DFT results

formula & symmetry & system & experiment & theory & result \\
\hline
cesium thallium fluoride (Cs3TlF4) & R3m, rhombohedral & - & - & DFT (r2SCAN) & a-axis lattice constant 8.439 angstrom; lattice parameter c 10.26 angstrom; ρ_calc 5.344 g/cm³; mean NN distance 2.690 angstrom; mean separation ⟨d⟩ between cesium and its 6 closest neighbors 3.015 angstrom \\
cesium copper selenide (CsCuSe) & P21/m, monoclinic & - & - & hybrid DFT (HSE06) & a-axis lattice constant 5.524 angstrom; cell length b 15.61 angstrom; lattice parameter c 5.265 angstrom; ρ_calc 4.030 g/cm³; mean NN distance 2.742 angstrom; mean separation ⟨d⟩ between selenium and its 2 closest neighbors 2.280 angstrom \\
AgNaSn2Cl6 & R3 & - & - & hybrid DFT (HSE06) & a-axis lattice constant 7.388 angstrom; lattice parameter c 19.64 angstrom; ρ_calc 3.117 g/cm³; mean NN distance 2.612 angstrom \\
ordered AlTe0.25Se0.25S0.5 & R3m, rhombohedral & - & - & r2SCAN+D3(BJ) & a-axis lattice constant 3.738 angstrom; lattice parameter c 49.10 angstrom; ρ_calc 3.174 g/cm³; mean NN distance 2.435 angstrom; shortest Se–X distance (X in the first shell) 2.441 angstrom; longest Se–neighbour distance in the first coordination sphere 2.441 angstrom \\
Nb-Mo-Pt compound Nb4Mo3Pt & Pmmm, orthorhombic & (001) plane strained biaxially by +3% & - & DFT (r2SCAN) & a-axis lattice constant 3.358 angstrom; cell length b 4.691 angstrom; lattice parameter c 8.722 angstrom; ρ_calc 10.33 g/cm³; mean NN distance 2.734 angstrom; shortest Pt–X distance (X in the first shell) 2.788 angstrom \\
La3P2Se & C2/m, monoclinic & - & - & DFT (r2SCAN) & a-axis lattice constant 7.434 angstrom; cell length b 4.291 angstrom; lattice parameter c 10.58 angstrom; ρ_calc 5.486 g/cm³; mean NN distance 2.996 angstrom; mean separation ⟨d⟩ between selenium and its 6 closest neighbors 3.135 angstrom \\
lead hafnate & R3c, rhombohedral & - & - & DFT (r2SCAN) & a-axis lattice constant 5.842 angstrom; lattice parameter c 14.46 angstrom; ρ_calc 10.11 g/cm³; mean NN distance 2.124 angstrom \\
Al4NP2As & Pmm2, orthorhombic & uniaxial strain ∥ [001]: +1% & - & DFT (r2SCAN) & a-axis lattice constant 3.718 angstrom; cell length b 3.721 angstrom; lattice parameter c 10.39 angstrom; ρ_calc 2.989 g/cm³; mean NN distance 2.235 angstrom; shortest As–X distance (X in the first shell) 2.392 angstrom \\
Mg-Au-Al compound MgAu2Al & P4/mmm, tetragonal & - & - & DFT (r2SCAN) & a-axis lattice constant 4.455 angstrom; lattice parameter c 3.343 angstrom; ρ_calc 11.14 g/cm³; mean NN distance 2.785 angstrom \\
hafnium zirconium sulfide (Hf2ZrS6) & Cm, monoclinic & uniaxial strain ∥ [100]: -1% & - & DFT (r2SCAN) & a-axis lattice constant 18.56 angstrom; cell length b 3.699 angstrom; lattice parameter c 5.971 angstrom; ρ_calc 5.190 g/cm³; mean NN distance 2.525 angstrom; shortest S–X distance (X in the first shell) 2.512 angstrom \\
Y6Sb3Te2Se & C2/m, monoclinic & - & - & DFT (r2SCAN) & a-axis lattice constant 13.68 angstrom; cell length b 6.118 angstrom; lattice parameter c 8.663 angstrom; ρ_calc 5.947 g/cm³; mean NN distance 2.999 angstrom; interaxial angle β in the conventional cell 108.3 deg \\
K3La3S3Te2Se & Cm, monoclinic & - & - & DFT (r2SCAN) & a-axis lattice constant 7.703 angstrom; cell length b 13.34 angstrom; lattice parameter c 8.100 angstrom; ρ_calc 4.057 g/cm³; mean NN distance 3.073 angstrom; interaxial angle β in the conventional cell 108.5 deg \\
GeSi3 & C2/m & - & - & DFT (r2SCAN) & a-axis lattice constant 12.88 angstrom; cell length b 3.886 angstrom; lattice parameter c 6.727 angstrom; ρ_calc 3.141 g/cm³; mean NN distance 2.363 angstrom; interaxial angle β in the conventional cell 100.0 deg \\
Hf3TiBi2P2 & P3m1 & - & - & DFT (r2SCAN) & a-axis lattice constant 3.798 angstrom; lattice parameter c 13.22 angstrom; ρ_calc 10.69 g/cm³; mean NN distance 2.641 angstrom \\
Ta3Mn3Ir3Al2Tl & Imm2, orthorhombic & (001) plane strained biaxially by -2.25% & - & DFT (r2SCAN) & a-axis lattice constant 4.253 angstrom; cell length b 12.76 angstrom; lattice parameter c 6.327 angstrom; ρ_calc 14.92 g/cm³; mean NN distance 2.591 angstrom; shortest Al–X distance (X in the first shell) 2.591 angstrom \\
Sc-Ti-Ru-Al compound Sc3Ti3Ru2Al4 & I4/mmm, tetragonal & - & - & DFT (r2SCAN) & a-axis lattice constant 4.536 angstrom; lattice parameter c 19.49 angstrom; ρ_calc 4.874 g/cm³; mean NN distance 2.757 angstrom; shortest Sc–X distance (X in the first shell) 2.734 angstrom; longest Sc–neighbour distance in the first coordination sphere 3.433 angstrom \\
C54-titanium disilicide & - & uniaxial strain ∥ [001]: +1.2% & TiSi2 (Fddd): a = 4.8, b = 8.27, c = 8.55 Å (quoted from Rosenkranz and Frommeyer, on the paper's own axes); unstrained TiSi2 (orthorhombic, Fddd): density 4.02 g/cm³ (293 K) & DFT (r2SCAN) & a-axis lattice constant 4.762 angstrom; cell length b 8.213 angstrom; lattice parameter c 8.635 angstrom; ρ_calc 4.093 g/cm³; mean NN distance 2.549 angstrom; shortest Ti–X distance (X in the first shell) 2.570 angstrom \\
Ga2BNP2 & Cm, monoclinic & - & - & DFT (PBEsol) & a-axis lattice constant 11.22 angstrom; cell length b 3.391 angstrom; lattice parameter c 4.876 angstrom; ρ_calc 4.462 g/cm³; mean NN distance 1.856 angstrom; interaxial angle β in the conventional cell 114.8 deg \\
zirconium silicide (Zr3Si) & I4/mmm, tetragonal & - & - & DFT (r2SCAN) & a-axis lattice constant 4.181 angstrom; lattice parameter c 9.282 angstrom; ρ_calc 6.178 g/cm³; mean NN distance 2.956 angstrom \\
Ca3SeC3 & P-6m2, hexagonal & - & - & DFT (r2SCAN) & a-axis lattice constant 4.076 angstrom; lattice parameter c 9.236 angstrom; ρ_calc 2.939 g/cm³; mean NN distance 2.125 angstrom \\
cesium silver tin chloride (CsAgSnCl6) & P312, trigonal & - & - & DFT (r2SCAN) & a-axis lattice constant 6.840 angstrom; lattice parameter c 7.695 angstrom; ρ_calc 3.048 g/cm³; mean NN distance 2.605 angstrom; shortest Ag–X distance (X in the first shell) 2.754 angstrom; longest Ag–neighbour distance in the first coordination sphere 2.754 angstrom \\
ordered Mg0.75Zn0.25O & P4/nmm, tetragonal & (001) plane strained biaxially by -1.5% & - & DFT (r2SCAN) & a-axis lattice constant 2.939 angstrom; lattice parameter c 17.06 angstrom; ρ_calc 4.560 g/cm³; mean NN distance 2.078 angstrom; shortest O–X distance (X in the first shell) 2.078 angstrom; longest O–neighbour distance in the first coordination sphere 2.167 angstrom \\
ordered In0.5Ga0.5S0.25Te0.75 & P3m1, trigonal & - & - & rVV10 & a-axis lattice constant 4.173 angstrom; lattice parameter c 16.93 angstrom; ρ_calc 5.100 g/cm³; mean NN distance 2.669 angstrom \\
NbWRu6Si4 & I4/mmm & - & - & DFT (PBEsol) & a-axis lattice constant 4.078 angstrom; lattice parameter c 18.98 angstrom; ρ_calc 10.48 g/cm³; mean NN distance 2.521 angstrom; shortest W–X distance (X in the first shell) 2.762 angstrom; longest W–neighbour distance in the first coordination sphere 3.251 angstrom \\